Computed values

Experiment gives WO3 (P21/c) a volume of 13.22 Å³/atom (diffraction). At the DFT (LDA) level, tungstic oxide in Pbca shows a cell volume per atom of 13 A^3/atom. At the DFT-PBEsol level, Sc3BBi in Pm-3m shows an E_form of -0.6 eV/atom. At the DFT-PBE level, alpha-sodium cobalt oxide (at 15 GPa) shows a cell volume per atom of 9 A^3/atom. According to DFT-r2SCAN, ZrTiSiGe in Pmmm (+3% uniaxial strain along [001], other dimensions held) has a mean density of states in a window of roughly ±0.2 eV centred on EF of 0.429 states/eV per atom and an avg. Fermi velocity vF of 4.055 10⁵ m/s.